Simulation summary

revPBE run on La₂Bi [I4/mmm], substitutional hafnium impurity at the lanthanum site (5-fold site), 1-in-20 replacement finished: density of states within about 0.4 eV of the Fermi level = 1.139 states/eV per atom
PBEsol+U run on (010)-oriented TiSiO₄ surface [Cmmm], 9.5 Å thin film finished: electron affinity = 6.24 eV
PBEsol run on Hf3Si3N8 [R3], In substituting for Si, 1 in 6 finished: net spin moment of the cell = 1 μB, largest spin moment on one atom = 0.359 μB
PBE run on Na₂SiO₃ [Cmc2₁] finished: volume = 13.3 Å³ per atom; vs expt.: volume = 12.58 Å³/atom (diffraction)
LDA run on Ti₂CN [R-3m], neutral vacant nitrogen site, relative to the pure elements, supercell of 28 atoms (remark: doubtful: it includes the strain energy of another functional's geometry) finished: formation energy = 3.25 eV
PBEsol run on PtNiSi2 [Pmc21], (010) surface, 5.8 Å film finished: work function = 4.79 eV
revPBE run on ZrHf₂GeO₈ [Pmm2] (remark: doubtful: it includes the strain energy of another functional's geometry) finished: formation energy = -2.73 eV per atom
rev-vdW-DF2 run on H₅P₃O₁₀ [P-1] finished: formation energy = -1.69 eV per atom
revPBE run on Ga₂AlAsSb₂ [Cm] (remark: doubtful: it includes the strain energy of another functional's geometry) finished: formation energy = -0.22 eV per atom
PBE0 run on ordered In₀.₅Ga₀.₅N [R3m] finished: calculated gap between filled and empty levels = 1.774 eV
PBEsol run on CsRbPdBr₅Cl [Imm2] finished: volume = 31.1 Å³ per atom
PBE run on Ca₄CTeI₂ [C2/m] finished: shortest distance between two atoms = 2.475 Å